Relaxed structures from a DFT study of W on Ga's site in Ga2O3 (R-3c)

They can include metastable forms, forms that only their symmetry keeps from distorting, and reference structures, such as a clean host or a free molecule. Many lattices were held, and may come from another functional.

A supercell with the defect (31 Ga, 48 O and 1 W atoms, charge +3), relaxed in r2SCAN:
80
Lattice="-4.9964 -8.6539 0 -9.9927 0 0 -4.9964 -2.8846 -8.9768" pbc="T T T"
Ga -14.988 -8.652 -8.672
Ga -10.053 -8.595 -8.741
Ga -7.514 -4.406 -8.74
Ga -12.41 -4.303 -8.741
O -13.97 -10.107 -7.858
O -16.756 -8.804 -7.858
O -9.256 -7.089 -7.863
O -14.238 -7.041 -7.859
O -11.506 -5.746 -7.865
O -9.216 -4.466 -7.863
O -9.161 -10.145 -7.821
O -11.756 -8.811 -7.841
O -6.472 -5.773 -7.842
O -14.195 -4.299 -7.82
O -6.617 -2.854 -7.821
O -11.749 -2.715 -7.841
Ga -12.478 -7.176 -7.036
Ga -7.53 -7.216 -7.037
Ga -9.969 -2.91 -7.037
W -4.995 -2.885 -6.963
Ga -17.354 -10.058 -6.387
Ga -12.588 -10 -6.387
Ga -15.022 -5.902 -6.386
Ga -9.992 -5.768 -6.428
O -10.782 -10.256 -5.608
O -15.673 -10.232 -5.593
O -8.277 -8.563 -5.64
O -13.282 -8.46 -5.593
O -16.011 -7.272 -5.592
O -10.987 -7.211 -5.62
O -13.268 -5.862 -5.638
O -8.244 -5.911 -5.621
O -10.746 -4.186 -5.621
O -5.714 -4.212 -5.612
O -8.432 -2.886 -5.64
O -13.481 -2.842 -5.611
Ga -9.989 -8.624 -4.768
Ga -12.468 -4.343 -4.767
Ga -7.52 -4.338 -4.768
Ga -14.988 -8.654 -4.716
Ga -12.491 -7.209 -4.185
Ga -7.494 -7.211 -4.184
Ga -9.991 -2.883 -4.184
Ga -4.996 -2.882 -3.988
O -11.495 -8.656 -3.382
O -9.223 -7.344 -3.367
O -11.743 -5.643 -3.365
O -6.741 -5.625 -3.382
O -9.01 -4.314 -3.367
O -4.011 -4.347 -3.362
O -11.739 -3.022 -3.38
O -6.756 -3.005 -3.361
O -4.219 -1.298 -3.36
O -6.511 -8.653 -3.347
O -14.23 -7.339 -3.346
O -9.235 -1.309 -3.347
Ga -9.992 -5.768 -2.559
Ga -5.018 -5.789 -2.552
Ga -2.467 -1.451 -2.551
Ga -7.501 -1.412 -2.551
Ga -14.988 -8.653 -1.923
Ga -9.959 -8.654 -1.948
Ga -12.507 -4.355 -1.947
Ga -7.51 -4.297 -1.947
O -13.238 -8.758 -1.097
O -8.219 -8.793 -1.091
O -10.701 -7.087 -1.126
O -5.783 -7.089 -1.097
O -13.496 -5.794 -1.09
O -8.498 -5.724 -1.125
O -10.778 -4.499 -1.126
O -5.764 -4.446 -1.142
O -3.26 -2.772 -1.14
O -8.263 -2.723 -1.092
O -10.955 -1.461 -1.095
O -5.962 -1.438 -1.14
Ga -12.418 -7.193 -0.359
Ga -7.546 -7.158 -0.359
Ga -10.014 -2.956 -0.36
Ga -4.996 -2.885 -0.291

A supercell with the defect (63 Ga, 96 O and 1 W atoms, charge +3), relaxed in r2SCAN:
160
Lattice="9.9927 -5.7693 -4.4884 0 11.5386 -4.4884 9.9927 5.7693 4.4884" pbc="T T T"
O 10.786 4.357 -7.817
O 8.373 5.789 -7.818
O 10.82 7.162 -7.818
W 9.993 5.77 -6.952
Ga 9.969 2.757 -6.399
Ga 7.396 7.297 -6.399
Ga 12.614 7.255 -6.399
O 11.721 0.143 -5.616
O 8.986 1.398 -5.594
O 6.759 2.765 -5.618
O 11.71 2.788 -5.636
O 9.275 4.444 -5.611
O 14.211 4.47 -5.618
O 6.553 5.773 -5.636
O 11.5 5.811 -5.611
O 4.256 7.086 -5.616
O 9.204 7.053 -5.611
O 14.282 7.083 -5.594
O 11.716 8.747 -5.636
O 6.711 8.827 -5.594
O 9.008 10.072 -5.618
O 14.001 10.079 -5.616
Ga 9.996 -0.012 -4.763
Ga 4.984 8.657 -4.763
Ga 14.998 8.663 -4.763
Ga 7.464 4.323 -4.746
Ga 12.51 4.303 -4.746
Ga 10.004 8.682 -4.745
Ga 9.934 -2.831 -4.263
Ga 17.471 10.018 -4.263
Ga 2.574 10.121 -4.262
Ga 7.488 1.436 -4.184
Ga 12.49 1.426 -4.187
Ga 4.983 5.779 -4.188
Ga 14.998 5.767 -4.184
Ga 7.493 10.105 -4.184
Ga 12.506 10.103 -4.188
Ga 9.993 5.769 -3.97
O 8.233 -3.059 -3.356
O 13.212 -3.038 -3.378
O 10.737 -1.336 -3.371
O 8.481 -0.007 -3.364
O 13.471 -0.009 -3.366
O 5.754 1.318 -3.375
O 10.752 1.302 -3.369
O 15.743 1.304 -3.355
O 3.252 3.022 -3.355
O 8.259 3.024 -3.378
O 13.235 3.007 -3.367
O 5.98 4.343 -3.367
O 10.979 4.307 -3.364
O 15.968 4.323 -3.375
O 3.25 5.647 -3.366
O 8.234 5.646 -3.364
O 13.238 5.64 -3.378
O 5.745 7.346 -3.369
O 15.751 7.348 -3.364
O 0.756 7.386 -3.378
O 10.767 7.354 -3.364
O 8.483 8.644 -3.378
O 3.467 8.678 -3.371
O 13.482 8.659 -3.369
O 18.518 8.659 -3.356
O 5.747 9.967 -3.364
O 10.764 9.958 -3.366
O 15.775 9.966 -3.37
O 3.228 11.708 -3.356
O 8.258 11.666 -3.375
O 13.259 11.67 -3.366
O 10.985 12.981 -3.355
O 16.011 12.961 -3.378
Ga 7.494 -1.426 -2.543
Ga 12.478 -1.436 -2.545
Ga 5.001 2.894 -2.548
Ga 9.986 2.855 -2.52
Ga 14.979 2.883 -2.548
Ga 2.51 7.22 -2.545
Ga 7.473 7.232 -2.52
Ga 12.52 7.22 -2.52
Ga 17.474 7.202 -2.543
Ga 5.012 11.531 -2.542
Ga 9.999 11.53 -2.548
Ga 14.991 11.524 -2.545
Ga 5.021 0.001 -1.973
Ga 17.474 4.348 -1.973
Ga 7.483 12.959 -1.973
Ga 9.987 -0.012 -1.936
Ga 14.986 -0.009 -1.947
Ga 2.492 4.334 -1.947
Ga 7.492 4.327 -1.918
Ga 12.493 4.324 -1.918
Ga 4.989 8.665 -1.937
Ga 9.995 8.656 -1.918
Ga 15.002 8.655 -1.936
Ga 12.5 12.983 -1.947
O 4.02 -1.431 -1.134
O 1.74 -0.1 -1.096
O 6.746 -0.126 -1.128
O 11.731 -0.15 -1.122
O 16.753 -0.138 -1.097
O 4.279 1.576 -1.137
O 9.24 1.567 -1.123
O 14.239 1.567 -1.112
O 19.202 1.556 -1.096
O 1.497 2.868 -1.097
O 6.515 2.89 -1.12
O 11.508 2.878 -1.115
O 16.481 2.918 -1.137
O 4.23 4.193 -1.112
O 9.241 4.2 -1.126
O 14.225 4.197 -1.12
O 19.214 4.197 -1.134
O 6.731 5.903 -1.115
O 11.727 5.903 -1.126
O 16.722 5.906 -1.128
O 3.998 7.223 -1.122
O 9.01 7.204 -1.126
O 14.008 7.218 -1.123
O 6.73 8.522 -1.123
O 11.74 8.527 -1.115
O 9.238 10.221 -1.12
O 14.25 10.234 -1.122
O 6.51 11.528 -1.128
O 11.509 11.548 -1.112
O 9.217 12.814 -1.137
O 6.743 14.542 -1.134
O 11.728 14.577 -1.097
O 9.037 15.851 -1.096
Ga 2.572 1.465 -0.372
Ga 17.431 1.494 -0.372
Ga 9.976 14.348 -0.372
Ga 7.497 1.442 -0.306
Ga 12.492 1.431 -0.297
Ga 4.987 5.774 -0.297
Ga 9.993 5.769 -0.286
Ga 14.988 5.771 -0.306
Ga 7.494 10.094 -0.306
Ga 12.5 10.102 -0.297
Ga 5.008 2.893 0.294
Ga 10.002 2.879 0.3
Ga 14.976 2.89 0.294
Ga 7.486 7.207 0.3
Ga 12.491 7.222 0.3
Ga 9.995 11.524 0.294
O 5.974 1.442 1.118
O 8.26 2.75 1.121
O 13.252 2.751 1.134
O 5.75 4.456 1.133
O 10.751 4.459 1.134
O 15.75 4.453 1.118
O 8.479 5.768 1.134
O 13.474 5.778 1.121
O 10.748 7.081 1.134
O 8.245 8.779 1.121
O 10.977 10.1 1.133
O 8.255 11.413 1.118
Ga 7.496 4.318 1.913
Ga 12.498 4.333 1.913
Ga 9.984 8.657 1.913
Ga 9.993 5.769 2.535

A supercell with the defect (31 Ga, 48 O and 1 W atoms, charge +3), relaxed in HSE06:
80
Lattice="-4.9859 -8.6358 0 -9.9717 0 0 -4.9859 -2.8786 -8.9693" pbc="T T T"
Ga -14.957 -8.635 -8.659
Ga -10.035 -8.575 -8.733
Ga -7.5 -4.402 -8.732
Ga -12.379 -4.294 -8.733
O -13.942 -10.086 -7.851
O -16.72 -8.785 -7.851
O -9.235 -7.078 -7.858
O -14.208 -7.029 -7.851
O -11.484 -5.735 -7.859
O -9.195 -4.456 -7.857
O -9.148 -10.126 -7.807
O -11.732 -8.791 -7.835
O -6.46 -5.764 -7.836
O -14.164 -4.285 -7.807
O -6.599 -2.854 -7.807
O -11.722 -2.711 -7.835
Ga -12.451 -7.162 -7.035
Ga -7.515 -7.202 -7.035
Ga -9.948 -2.906 -7.035
W -4.984 -2.88 -6.956
Ga -17.316 -10.036 -6.378
Ga -12.564 -9.979 -6.378
Ga -14.99 -5.894 -6.377
Ga -9.971 -5.757 -6.418
O -15.643 -10.21 -5.586
O -10.758 -10.236 -5.605
O -8.259 -8.548 -5.634
O -13.254 -8.448 -5.586
O -15.975 -7.256 -5.585
O -10.961 -7.197 -5.616
O -13.242 -5.85 -5.632
O -8.228 -5.896 -5.617
O -10.726 -4.181 -5.617
O -5.701 -4.203 -5.609
O -8.413 -2.879 -5.634
O -13.455 -2.837 -5.607
Ga -9.966 -8.606 -4.768
Ga -12.442 -4.338 -4.767
Ga -7.507 -4.328 -4.768
Ga -14.957 -8.637 -4.713
Ga -12.464 -7.197 -4.178
Ga -7.478 -7.196 -4.177
Ga -9.972 -2.878 -4.177
Ga -4.986 -2.877 -3.976
O -11.472 -8.64 -3.38
O -9.202 -7.328 -3.365
O -11.718 -5.635 -3.363
O -6.726 -5.615 -3.38
O -8.994 -4.305 -3.365
O -4.006 -4.338 -3.357
O -11.715 -3.015 -3.378
O -6.739 -2.997 -3.356
O -4.21 -1.299 -3.355
O -6.5 -8.636 -3.343
O -14.199 -7.323 -3.342
O -9.215 -1.31 -3.343
Ga -9.971 -5.757 -2.562
Ga -5.009 -5.779 -2.556
Ga -7.486 -1.409 -2.556
Ga -2.461 -1.449 -2.555
Ga -14.957 -8.636 -1.915
Ga -9.937 -8.639 -1.942
Ga -12.483 -4.347 -1.941
Ga -7.494 -4.287 -1.942
O -8.202 -8.772 -1.088
O -13.211 -8.738 -1.095
O -10.678 -7.076 -1.126
O -5.773 -7.076 -1.095
O -13.465 -5.784 -1.088
O -8.478 -5.711 -1.126
O -10.758 -4.49 -1.126
O -5.753 -4.436 -1.14
O -3.255 -2.769 -1.138
O -8.248 -2.72 -1.089
O -10.93 -1.461 -1.094
O -5.947 -1.436 -1.139
Ga -12.388 -7.178 -0.367
Ga -7.533 -7.141 -0.367
Ga -9.994 -2.954 -0.368
Ga -4.985 -2.88 -0.293

A supercell with the defect (31 Ga, 48 O and 1 W atoms, charge +3), relaxed in PBEsol:
80
Lattice="-5.0039 -8.667 0 -10.0078 0 0 -5.0039 -2.889 -8.9679" pbc="T T T"
Ga -15.011 -8.666 -8.654
Ga -10.067 -8.611 -8.724
Ga -7.525 -4.412 -8.724
Ga -12.43 -4.311 -8.725
O -13.99 -10.123 -7.851
O -14.261 -7.051 -7.85
O -9.272 -7.099 -7.855
O -11.521 -5.756 -7.858
O -9.231 -4.475 -7.855
O -9.171 -10.162 -7.82
O -16.781 -8.818 -7.85
O -11.775 -8.826 -7.833
O -6.48 -5.783 -7.835
O -14.218 -4.31 -7.818
O -6.629 -2.854 -7.819
O -11.768 -2.718 -7.833
Ga -12.496 -7.188 -7.038
Ga -7.542 -7.227 -7.039
Ga -9.985 -2.916 -7.039
W -5.002 -2.891 -6.946
Ga -17.38 -10.073 -6.375
Ga -12.607 -10.016 -6.375
Ga -15.045 -5.913 -6.373
Ga -10.007 -5.778 -6.413
O -15.695 -10.251 -5.587
O -10.798 -10.273 -5.599
O -8.29 -8.577 -5.636
O -13.301 -8.473 -5.588
O -16.038 -7.284 -5.586
O -11.006 -7.223 -5.613
O -13.287 -5.873 -5.634
O -8.255 -5.923 -5.615
O -10.762 -4.192 -5.615
O -5.723 -4.221 -5.606
O -8.446 -2.892 -5.635
O -13.502 -2.847 -5.603
Ga -10.003 -8.637 -4.769
Ga -12.487 -4.352 -4.768
Ga -7.533 -4.345 -4.769
Ga -15.011 -8.668 -4.718
Ga -12.509 -7.222 -4.172
Ga -7.506 -7.222 -4.172
Ga -10.007 -2.889 -4.172
Ga -5.004 -2.887 -3.966
O -11.51 -8.67 -3.378
O -9.238 -7.358 -3.363
O -11.763 -5.65 -3.361
O -6.754 -5.632 -3.377
O -4.016 -4.355 -3.361
O -9.021 -4.322 -3.364
O -11.758 -3.03 -3.375
O -6.767 -3.012 -3.358
O -4.226 -1.298 -3.357
O -6.52 -8.667 -3.344
O -14.251 -7.352 -3.342
O -9.251 -1.311 -3.343
Ga -10.008 -5.778 -2.564
Ga -5.027 -5.8 -2.558
Ga -2.47 -1.454 -2.557
Ga -7.514 -1.415 -2.557
Ga -15.011 -8.667 -1.911
Ga -9.976 -8.669 -1.936
Ga -12.526 -4.361 -1.935
Ga -7.521 -4.306 -1.935
O -13.256 -8.773 -1.098
O -8.231 -8.809 -1.091
O -10.717 -7.097 -1.125
O -5.792 -7.099 -1.097
O -13.518 -5.803 -1.09
O -8.513 -5.734 -1.123
O -10.792 -4.509 -1.125
O -5.77 -4.456 -1.142
O -3.266 -2.775 -1.139
O -8.275 -2.727 -1.092
O -10.974 -1.465 -1.095
O -5.974 -1.443 -1.14
Ga -12.438 -7.204 -0.366
Ga -7.557 -7.172 -0.366
Ga -10.028 -2.961 -0.368
Ga -5.003 -2.89 -0.297
